Simulation summary

At the HSE06 level, Sn substituting for Al in Ag2CuAl in P4mm (1 in 8) shows a density of states within about 0.4 eV of the Fermi level of 0.213 states/eV per atom.

According to PBEsol, La9Ru4In5 in I4/mmm has a density of states within about 0.4 eV of the Fermi level of 0.793 states/eV per atom.

According to rev-vdW-DF2, C2 Ge2 Sc3 Zr1 in P3m1, trigonal has a density of states within about 0.4 eV of the Fermi level of 0.300 states/eV per atom.

At the r²SCAN+SOC level, Ru1 Sc2 Zn4 in P4/nmm, tetragonal shows a density of states within about 0.4 eV of the Fermi level of 0.246 states/eV per atom.

At the r²SCAN+D3(BJ) level, Hf3 S4 Te4 Zr1 in Pm, monoclinic shows a density of states within about 0.4 eV of the Fermi level of 0.145 states/eV per atom.

According to r2SCAN, Ga1 Ni1 Zn1 in P42/mmc, tetragonal has a density of states within about 0.4 eV of the Fermi level of 0.358 states/eV per atom.

According to PBEsol, La2 Rh1 Zn3 in Pmm2, orthorhombic has a density of states within about 0.4 eV of the Fermi level of 0.727 states/eV per atom.

At the HSE06 level, a neutral H interstitial in ScV2AlO6 in R3 (40-atom cell) shows a density of states within about 0.4 eV of the Fermi level of 0.041 states/eV per atom, a spin polarisation near the Fermi level of 100 %, a net spin moment of the cell of 17 μB and a largest spin moment on one atom of 2.102 μB.

According to LDA, Pd1 Rh4 Ti3 in P4/mmm, tetragonal (remark: doubtful: the average over energy may be far from the value at the Fermi level itself, and can even change the other way) has a density of states within about 0.4 eV of the Fermi level of 0.674 states/eV per atom.

At the r2SCAN level, Au_{Ir} in Ir1 Si1 Ti1 in Pnma, orthorhombic (1 in 8) shows a density of states within about 0.4 eV of the Fermi level of 0.602 states/eV per atom.

According to r2SCAN, Y_{La} (14-fold site) in La6 Rh1 Te2 in P31m, trigonal (1 in 18) has a density of states within about 0.4 eV of the Fermi level of 1.000 states/eV per atom.

According to HSE06, Hf2Pd in Fd-3m (remark: doubtful: the k-mesh, or the interpolation on it, may be too coarse) has a density of states within about 0.4 eV of the Fermi level of 0.527 states/eV per atom.

According to WC, L12 Fe3Ga in Pm-3m, cubic has a density of states within about 0.4 eV of the Fermi level of 0.691 states/eV per atom, a spin polarisation near the Fermi level of -18.38 % and a largest spin moment on one atom of 2.318 μB. As measured, Fe3Ga (Fm-3m) has an ordered moment of 1.7 μB (for Fe).

According to HSEsol, Ru_{Ga}× in Ga2 Ru1 Y6 in P31m, trigonal (27-atom cell) (remark: doubtful: the average over energy may be far from the value at the Fermi level itself, and can even change the other way) has a density of states within about 0.4 eV of the Fermi level of 0.736 states/eV per atom.

According to r2SCAN, Lu_{Sc} in Al3 Sc4 Ti1 in P4/mmm, tetragonal (1 in 16) has a density of states within about 0.4 eV of the Fermi level of 0.521 states/eV per atom, a spin polarisation near the Fermi level of -0.48 %, a net spin moment of the cell of 14.2 μB and a largest spin moment on one atom of 1.956 μB.

At the HSE06 level, BaSrLa8Mg2 in I4/mmm shows a density of states within about 0.4 eV of the Fermi level of 1.106 states/eV per atom.

According to LDA, As_{Sb}× (site 1 of 3) in Al1 As1 In3 Sb3 in P3m1, trigonal (32-atom cell) has a density of states within about 0.4 eV of the Fermi level of 0.071 states/eV per atom.

According to r2SCAN, B_{C} (next to 6 Zr) in C1 Sn1 Ta1 Zr1 in P-3m1, trigonal (1 in 8) has a density of states within about 0.4 eV of the Fermi level of 0.360 states/eV per atom.

According to optB88-vdW, V_{Sc}× (next to 3 C) in C1 Ga2 N1 Sc4 in P-3m1, trigonal (32-atom cell) has a density of states within about 0.4 eV of the Fermi level of 0.616 states/eV per atom.

According to OFR2, W_{Cu} in CsCl-type PdCu (1 in 16) has a density of states within about 0.4 eV of the Fermi level of 0.456 states/eV per atom.

At the LDA level, a neutral Au-on-Nb antisite in NbAu2 in I4/mmm (27-atom cell) shows a density of states within about 0.4 eV of the Fermi level of 0.687 states/eV per atom.

At the LDA level, Ca10InHg5 in Cmmm (close pair) shows a density of states within about 0.4 eV of the Fermi level of 0.933 states/eV per atom.

At the PBEsol level, V_{Ni}× (6-fold site) in Ag1 Al3 Ni2 in P3m1, trigonal (24-atom cell) shows a density of states within about 0.4 eV of the Fermi level of 0.503 states/eV per atom.

According to mBEEF, As substituting for Ta (site 2 of 2) in 6R-TaSe2 in R3m (1 in 8) has a density of states within about 0.4 eV of the Fermi level of 0.350 states/eV per atom.

At the HISS level, Zn substituting for Cu (5-fold site) in Sr2Cu3InSn4 in P-4m2 (1 in 12) shows a density of states within about 0.4 eV of the Fermi level of 0.242 states/eV per atom.

According to SCAN, Al11 Fe1 La1 in P-1, triclinic has a density of states within about 0.4 eV of the Fermi level of 0.439 states/eV per atom.

According to PBEsol, Hf_{i}× in B2 Bi1 Hf3 in P63/mmc, hexagonal (36-atom cell) has a density of states within about 0.4 eV of the Fermi level of 0.474 states/eV per atom.

At the HSEsol level, V_{Lu}× in Lu1 Rh1 Sn1 in P31m, trigonal (27-atom cell) shows a density of states within about 0.4 eV of the Fermi level of 0.430 states/eV per atom.

At the HSE06 level, Sn substituting for Mn (next to 6 Te and 1 Ti) in Mn2TiCrTe6 in R3 (1 in 8) shows a density of states within about 0.4 eV of the Fermi level of 0.320 states/eV per atom, a spin polarisation near the Fermi level of 4.63 %, a net spin moment of the cell of 6.781 μB and a largest spin moment on one atom of 4.533 μB.

According to PBEsol, YNi3Si2 in P63/mmc has a density of states within about 0.4 eV of the Fermi level of 0.583 states/eV per atom.

According to TM, Zr2Ti4TaMoGe4 in I4mm has a density of states within about 0.4 eV of the Fermi level of 0.733 states/eV per atom.

At the LDA level, Ag4 Al5 in C2/m, monoclinic shows a density of states within about 0.4 eV of the Fermi level of 0.336 states/eV per atom.